Calculated properties

Experimentally, ZnO (P63mc) has a band gap of 3.44 eV (0 K, direct). We ran PBE on B1 ZnO and found that its theoretical lowest direct bandgap is 2.337 eV.

Experiment gives bulk Hf2SSe3 (alloy, P-3m1) a band gap of 1.35 eV (300 K, optical absorption edge). When a sheet of Hf2SSe3 (#12) (3L) is calculated with PBE+D3(BJ), the theoretical lowest direct bandgap is 0.487 eV.

Experiment gives bulk PbS0.5Se0.5 (alloy, Fm-3m) a band gap of 0.33 eV (300 K). When a (11-20) slab of Pb2SSe (#166) (film 4.3 angstroms in thickness) is calculated with optB88-vdW, the theoretical lowest direct bandgap is 1.826 eV.

Measurements on bulk SiO2 (P42/mnm) find an optical gap of 8.75 eV (single crystal, 290 K, optical absorption threshold). When a (110) slab of SiO2 (#82) (film 12.5 angstroms in thickness) is calculated with optB88-vdW, the theoretical lowest direct bandgap is 3.856 eV.

When a sheet of ZrSnS4 (#12) (2L) is calculated with LDA (remark: doubtful: the gap is so narrow that the bands may be crossed or inverted), the theoretical lowest direct bandgap is 0.633 eV.

We ran HSE06@PBE on the (110) surface of ZrSiO4 (I41/amd) (4.7 Å film) and found that its theoretical lowest direct bandgap is 5.941 eV.

Measurements on bulk Si (Fd-3m) find a smallest direct gap of 3.4 eV (300 K). When a (001) slab of diamond cubic Si (21.7-Å-thick slab passivated with hydrogen) is calculated with PBEsol, the theoretical lowest direct bandgap is 0.683 eV.

When a sheet of ZrSSe (Cm) (1 layer) is calculated with r²SCANh, the theoretical lowest direct bandgap is 1.648 eV.

As measured, bulk SnS2 (CdI2 type (C6), P-3m1) has a smallest direct gap of 2.88 eV (direct transition, optical absorption). When a sheet of 2H-SnS2 (#164) (layer number N = 1) is calculated with HSE06@PBE, the theoretical lowest direct bandgap is 2.659 eV.

We ran PBE0@PBE on LiSbF2Br2 (Pmn21) and found that its theoretical lowest direct bandgap is 4.671 eV.

When a (11-20) slab of GaAlN2 (#156) (film 9.4 angstroms in thickness) is calculated with LDA, the theoretical lowest direct bandgap is 2.348 eV.

We ran PBE0@PBE on a (010) slab of MgSn2O3 (#11) (film 4.0 angstroms in thickness) and found that its theoretical lowest direct bandgap is 4.187 eV.

When Sb4Se3Te3 (Pm) is calculated with HSE06@PBE, the theoretical lowest direct bandgap is 0.822 eV.

We ran PBE on a (110) slab of TiSnS4 (#74) (film 7.6 angstroms in thickness) and found that its theoretical lowest direct bandgap is 0.625 eV.

We ran HSE06@PBE on InGa5Te5Se (#8) and found that its theoretical lowest direct bandgap is 0.998 eV.

When the (11-20) surface of Al2NP (P3m1) (3.5 Å film) is calculated with PBEsol, the theoretical lowest direct bandgap is 2.674 eV.